Q: What does SCAN+rVV10 give for CsSe3 [P-1] (+1.6% uniaxial strain along [001])?
A: The theoretical smallest direct gap is 1.246 eV.

Task: estimate the PBEsol result for akimotoite (magnesium metasilicate) (-3% uniaxial deformation along [1-100]).
Answer: electron effective mass 0.40 electron masses

Task: estimate the DD-RSH-CAM result for C8H2I4O4 [C2/m, No. 12] (under 4.5 GPa pressure).
Answer: theoretical smallest direct gap 3.394 eV

Task: estimate the MS1 result for Fe5Pb [P4/mmm].
Answer: density of states within about 0.2 eV of the Fermi level 0.722 states/eV per atom, spin polarisation near the Fermi level -51.51 % and largest spin moment on one atom 2.738 μB

Task: estimate the HSE06 result for the potassium barium tantalum oxide K2BaTa2O7 [I4/mmm, No. 139] (same cell size and shape as K2SrTa2O7).
Answer: theoretical band gap 3.6 eV

In experiments on TlPS3 (Immm), the volume is 24.65 Å³/atom (diffraction).
Q: What does PBEsol give for TlPS3 [Immm, No. 71]?
A: The volume is 24 Å³ per atom.

Task: estimate the PBEsol result for VMnAl2 [P4/mmm].
Answer: lattice constant a 2.691 Å, lattice constant c 7.378 Å, density 4.968 g/cm³, mean distance to the nearest neighbour 2.607 Å, shortest distance from Mn to its first shell of neighbours 2.579 Å and longest distance from Mn to its first shell of neighbours 2.691 Å

Task: estimate the PET-MAD-S 1.6 (machine-learned potential) result for InGeSb [Cm].
Answer: formation energy 0.1 eV per atom

Task: estimate the PBEsol result for the aluminum chromium nickel carbide AlCrNi2C [P4/mmm, No. 123].
Answer: density of states within about 0.2 eV of the Fermi level 0.677 states/eV per atom, spin polarisation near the Fermi level -35.88 %, shear modulus (Hill average) 107.8 GPa, Young's modulus (Hill average) 278.4 GPa, elastic constant C11 397.8 GPa and elastic constant C12 110.1 GPa

Q: What does PET-OMAD-S (machine-learned potential) give for the cadmium mercury zinc telluride Cd4HgZnTe6 [P3m1, No. 156]?
A: The volume is 33 Å³ per atom.

Task: estimate the PET-OMAD-S (machine-learned potential) result for intermetallic BaPdGa6 [P4/mmm, No. 123] ((001)-plane biaxial strain: -1%).
Answer: energy relative to the unstrained cell 1.365 meV/atom and mean in-plane stress, positive in tension -1.121 GPa

In experiments on As2Te3 (C2/m), the electron mass is 0.36 m_e (300 K).
Task: estimate the LDA result for As2Te3 [Pnma] (remark: doubtful: the gap is so narrow that the bands may be inverted).
Answer: electron effective mass 0.16 electron masses

In experiments on TiSe2 (P-3m1), the volume is 21.60 Å³/atom (diffraction).
Task: estimate the rev-vdW-DF2 result for titanium diselenide [P63/mmc, No. 194].
Answer: volume 22 Å³ per atom

Q: What does HSE12s give for Mg3Cd3Se2Te4 [P3m1, No. 156]?
A: The theoretical smallest direct gap is 1.834 eV.

Q: What does HSE12 give for C4H16B5NO11 [P1, No. 1]?
A: The theoretical smallest direct gap is 7.712 eV.

Task: estimate the AM05 result for the calcium cobalt germanide CaCoGe [Pnma, No. 62] (under 6 GPa pressure).
Answer: density of states within about 0.4 eV of the Fermi level 0.720 states/eV per atom and enthalpy relative to the P4/nmm structure 30.42 meV/atom